Computed values

Compound; Symmetry; System; Method; Remark; Result; experiment
MgV3O7; Pmmn; -; r2SCAN+U; the magnetic order is undecided; "largest site-resolved magnetic moment 0.71 μB; μ_0M 0.09 T; energy advantage of parallel spin alignment over the best alternative arrangement -1 meV per magnetic atom"; -
Cs5Ta2Nb3O10F10; Pc, No. 7; -; r2SCAN, of the electrons alone, at long wavelengths; -; "optical refractive index 1.832; optical birefringence 0.305"; -
LuPd2Ag2; C2/m, No. 12; -; r2SCAN meta-GGA; -; E_form -0.48 eV per atom; -
TlGaSi2O6; P1, No. 1; -; HSE06 hybrid DFT; -; "theoretical smallest direct gap 5.25 eV; theoretical E_g (with SOC) 4.80 eV"; -
Rb6CaF8; Fm-3m, No. 225; -; r2SCAN meta-GGA; -; "rigidity modulus 14 GPa; E-modulus 37 GPa"; -
Ca4Cu3NiV4O16(OH)4; P-1, No. 2; -; HSE06 hybrid DFT; -; theoretical smallest direct gap 3.46 eV; -
CsRbGa2TaO5(AsO4); P21, No. 4; -; r2SCAN meta-GGA; -; optical dielectric constant calculated with r2SCAN 3.22; -
Al4CON2; I-42m, No. 121; -; r2SCAN meta-GGA; -; lattice thermal conductivity along the most conductive direction at 300 K (BTE, r2SCAN) 88.99 W m-1 K-1; -
(11-1) In2Ga2AsP3 surface; C2, No. 5; -; r2SCAN meta-GGA; -; surface formation energy 0.75 J m⁻²; -
PtRh3O7; P-1, No. 2; -; r2SCAN meta-GGA; -; "rigidity modulus 96 GPa; E-modulus 253 GPa"; -
nickel thiogallate; P-3m1, No. 164; -; r2SCAN+rVV10; -; theoretical band gap 1.13 eV; optical gap 1.5 eV (trigonal layered, single crystal, reflectance with Kramers-Kronig analysis)
Cs3BaZrSbTe3; P21/c, No. 14; temperature: 300; Boltzmann equation in PET-MAD, on a structure that the potential relaxed and DFT didn't; -; "fractional contribution of the wave-like channel to κ_ph at T = 300 K from the BTE using a machine-learning potential (MLP) 48.91 %; fraction of the scattering of heat-carrying phonons arising from four-phonon (4ph) processes at 300 K in a Boltzmann transport calculation with a machine learning interatomic potential (MLIP) 14.6 %; MFP below which phonons contribute 50% of κ_lat at 300 K (ML potential, BTE) 7.8 nm; lattice contribution to the a-axis thermal conductivity at 300 K (MLFF + BTE) 0.25 W m-1 K-1; κ_L along b at 300 K (BTE, MLIP) 0.22 W m-1 K-1; c-axis lattice thermal conductivity at 300 K from the Boltzmann transport equation with a machine-learned potential 0.22 W m-1 K-1"; -